AlTi4N3 MAX phase, +3% equibiaxial strain in (10-10) by MACE-MPA-0 (machine-learned potential) -> volume per atom 11.8 Å^3/atom; vs observed: unstrained AlTi4N3 (P63/mmc): volume = 11.33 Å³/atom (diffraction)